## tetragonal CuAg3 (space group P4/nmm), (100)-oriented surface, 7.1 Å thick
DFT-r2SCAN results
workfunction: 4.1 eV

## TeAsCl (space group P63mc), sheet, 2 layers
HSE06+D3(BJ) results
remark: doubtful
ionization potential (IP): 7.5 eV

## hexagonal RuZr6Se2 (space group P-62m)
PET-OMat-S (machine-learned potential) results
volume per atom: 20 Å^3/atom

## trigonal Nb8CN3 (space group P-3m1), neutral C monovacancy, 48-atom supercell, elemental reference states
optPBE-vdW results
remark: doubtful: it includes the strain energy of another functional's geometry
defect formation energy: 2.9 eV

## tetragonal In4AgNi (space group P4/mmm), neutral In monovacancy, 24 atoms/cell
DFT-r2SCAN results
average outward movement of the atoms coordinating the defect site: -0.068 Å
maximum displacement of a host atom from its unrelaxed position: 0.573 Å

## orthorhombic zinc diphosphide (ZnP2) (space group Pna21), As-on-P substitution (site 1 of 2), sublattice concentration 1/16
DFT-HSE06 results
computed widest DOS gap near the Fermi level EF: 2.076 eV
computed energy of the lowest unoccupied state relative to the highest occupied state: 2.076 eV
observed: undoped ZnP2 (P43212): band gap = 2.1 eV (single crystal, indirect gap)

## Ni6GeTe2 (space group I4mm)
DFT-PBEsol results
B0: 135 GPa

## cubic Ba3AsO (space group Pm-3m)
SCAN+rVV10 results
average DOS within approximately ±0.4 eV of the Fermi level: 0.490 states/eV per atom

## monoclinic ZnFe3Sb8 (space group P2/m), Si-on-Sb substitution (site 2 of 4), sublattice concentration 1/16
DFT-PBEsol results
average DOS within approximately ±0.4 eV of the Fermi level: 0.559 states/eV per atom
electron spin polarization in an energy window around EF: -8.40 %
total spin magnetic moment of the cell: 3.572 μB
maximum site-projected spin moment: 0.774 μB

## V2TiSe6, isolated sheet
HISS results
maximum site-projected spin moment: 1.799 μB

## WGa4 (space group Im-3m), neutral Ga interstitial, 25-atom cell
DFT-r2SCAN results
maximum displacement of a host atom from its unrelaxed position: 0.198 Å

## IrS2O8 (space group C2/m), N substituting for O (site 1 of 3), 1 in 24
r²SCAN+D3(BJ) results
length of lattice vector a: 9.535 Å
b-axis lattice constant: 6.677 Å
length of lattice vector c: 4.600 Å
average distance from the impurity site to its closest neighbour: 1.571 Å
volume change per atom: 0.332 %

## stannite copper zinc tin sulphide, W-on-Sn substitution, sublattice concentration 1/5
DFT-PBEsol results
total spin magnetic moment of the cell: 1.926 μB
maximum site-projected spin moment: 0.934 μB

## orthorhombic RhSc3 (space group Pnma), (010)-oriented surface, 12.6 Å thick
vdW-DF2 results
average DOS within approximately ±0.2 eV of the Fermi level: 1.328 states/eV per atom

## tetragonal AgBa2O4 (space group I4/mmm)
optB86b-vdW results
remark: doubtful: it includes the strain energy of another functional's geometry
E_form: -1.9 eV atom⁻¹

## rhombohedral BiHfTe (space group R-3m)
rev-vdW-DF2 results
average DOS within approximately ±0.2 eV of the Fermi level: 0.457 states/eV per atom

## tetragonal Mo7Ta (space group P4/mmm), neutral Ta monovacancy, 32-atom host supercell, Ta-rich regime
PET-MAD-S 1.6 (machine-learned potential) results
defect formation energy: 3.5 eV

## rhombohedral Ir3MoO8 (space group R-3), neutral O monovacancy (next to 3 Ir), 24 atoms/cell
DFT (LDA) results
average DOS within approximately ±0.4 eV of the Fermi level: 0.363 states/eV per atom

## PtCoSe4, neutral Se on the Co site in a sheet, 36-atom supercell, elemental reference states
SevenNet-0 (machine-learned potential) results
defect formation energy: 1.3 eV

## Zr4FeGa (space group P4/mcc), (110) surface, 9.1 Å film
N12 results
average DOS within approximately ±0.2 eV of the Fermi level: 1.014 states/eV per atom

## trigonal AgLuTe2 (space group P-3m1)
DFT-r2SCAN results
volume per atom: 28 Å^3/atom

## Zr3NbPd2 (space group P4/mmm), (101) surface, 12.7 Å film
DFT (LDA) results
remark: doubtful: it includes the strain energy of another functional's geometry
surface energy γ: 2.4 J/m2

## triclinic ordered InP0.625Sb0.375 (space group P1), Te-on-Sb substitution (site 1 of 3), sublattice concentration 1/6
DFT-r2SCAN results
remark: doubtful
substitution energy E_sub: 0.1 eV

## orthorhombic CoHfSi3 (space group Cmmm), (100)-oriented surface, 5.7 Å thick
DFT-r2SCAN results
average DOS within approximately ±0.2 eV of the Fermi level: 0.635 states/eV per atom

## monoclinic ordered Mg0.25Cd0.25Zn0.5O (space group P2/m), neutral O monovacancy (next to 1 Cd, 2 Mg and 3 Zn), 32 atoms/cell
DFT-r2SCAN results
average outward movement of the atoms coordinating the defect site: -0.031 Å
maximum displacement of a host atom from its unrelaxed position: 0.602 Å

## Ir2Ga (space group P2/m)
AM05 results
average DOS within approximately ±0.4 eV of the Fermi level: 0.588 states/eV per atom

## triclinic CuC4NH3I (space group P-1), Au-on-Cu substitution, sublattice concentration 1/4
HSE06+D3(BJ) results
computed widest DOS gap near the Fermi level EF: 1.966 eV
computed energy of the lowest unoccupied state relative to the highest occupied state: 1.966 eV
observed: undoped CuC4NH3I (P-1): optical gap = 2.28 eV (powder, diffuse reflectance)

## orthorhombic Ga2Ca2O5 (space group Ima2), Pb-on-Ca substitution, sublattice concentration 1/8
DFT-r2SCAN results
substitution energy E_sub: 4.9 eV

## Cu2ZnGeS2TeSe (space group P1)
DFT-PBEsol results
volume per atom: 21 Å^3/atom

## rhombohedral gallium sesquioxide (Ga2O3) (space group R3m), neutral O monovacancy (site 2 of 3), 35 atoms/cell
TASK results
computed widest DOS gap near the Fermi level EF: 3.355 eV
computed energy of the lowest unoccupied state relative to the highest occupied state: 3.355 eV
observed: undoped Ga2O3 (monoclinic, C2/m): band gap = 4.9 eV

## Zr12Ni4Si11Ge (space group P1)
DFT (LDA) results
average DOS within approximately ±0.4 eV of the Fermi level: 0.506 states/eV per atom

## tetragonal In2Hf (space group P4/mmm), neutral Hf monovacancy, 24-atom host supercell, Hf-rich regime
DFT-HSE06 results
remark: doubtful: it includes the strain energy of another functional's geometry
defect formation energy: 1.5 eV